DFT results

1. orthorhombic K3AsS4 in Pnma: HSE calculated VBM–CBM gap 3.33 eV
2. orthorhombic AgZrNS in Pmmn: r²SCAN calculated VBM–CBM gap 1.55 eV
3. triclinic (NH4)2Rb3Al4TaF22 in P1, start: HSE06: GW (G0W0 from HSE06) calculated VBM–CBM gap 10.32 eV
4. orthorhombic Ca4SnO5 in Pmm2: r²SCAN calculated VBM–CBM gap 0.00 eV
5. orthorhombic CuFeSc2O5 in Pna2_1: r2SCAN+U calculated VBM–CBM gap 0.30 eV
6. monoclinic BiNb2O7 in P2_1/c: r2SCAN+rVV10 calculated VBM–CBM gap 2.19 eV
7. K2TlBi2F10 in P21/c: GW (G0W0 from HSE06) calculated VBM–CBM gap 4.96 eV
8. rhombohedral U2IrZn3 in R-3m: r²SCAN calculated VBM–CBM gap 0.00 eV
9. Mg3MoN4 in P-6m2: DD-RSH-CAM with spin-orbit coupling calculated VBM–CBM gap 0.62 eV
10. orthorhombic Cs2XeF6 in Cmce: HSE calculated VBM–CBM gap 2.91 eV
11. orthorhombic Al2ZrO5 in Pbam: r²SCAN calculated VBM–CBM gap 3.13 eV
12. rhombohedral ordered Cd0.75Zn0.25O in R-3m: HSE calculated VBM–CBM gap 1.15 eV [experiment: Cd0.75Zn0.25O (alloy, Fm-3m): optical gap = 2.8 eV]
13. monoclinic Mn2Te2Se in C2/m: HSE06+D3 calculated VBM–CBM gap 0.00 eV
14. NiAs-type CrSe in P63/mmc: HSE calculated VBM–CBM gap 0.00 eV
15. anti-bixbyite Be3P2: HSE calculated VBM–CBM gap 1.49 eV
16. rhombohedral MnRhZrO5 in R3m: r2SCAN+U calculated VBM–CBM gap 0.00 eV
17. Na2Li4Mg2O5 in P42/mnm: r2SCAN+U calculated VBM–CBM gap 2.96 eV
18. tetragonal HfAgSn2 in P4/nmm: r²SCAN calculated VBM–CBM gap 0.00 eV
19. monoclinic Gd2O3: r²SCAN calculated VBM–CBM gap 3.98 eV [experiment: optical gap = 5.1 eV (roughly, at an unstated temperature, by electron energy-loss spectroscopy, on a thinned polycrystal)]
20. cubic K2MnAgH6 in Fm-3m: r²SCAN calculated VBM–CBM gap 0.00 eV
21. ZnAl2O4 spinel: HSE calculated VBM–CBM gap 5.99 eV
22. rhombohedral LiAsF6 in R-3: HSE calculated VBM–CBM gap 8.41 eV
23. orthorhombic Ba2MgSe4 in C222: HSE calculated VBM–CBM gap 0.00 eV
24. monoclinic CuSn2O3 in P2_1/c: r2SCAN+rVV10 calculated VBM–CBM gap 0.00 eV